Simulation summary

As measured, NbO2 (I41/a) has a volume of 11.68 Å³/atom (diffraction). NbO2 (Pa-3) was studied in SCAN, where its volume per atom equals 10.7 Å3/atom.
SnNiAgSc (No. 216) was studied in r2SCAN, where its volume per atom equals 17.1 Å3/atom.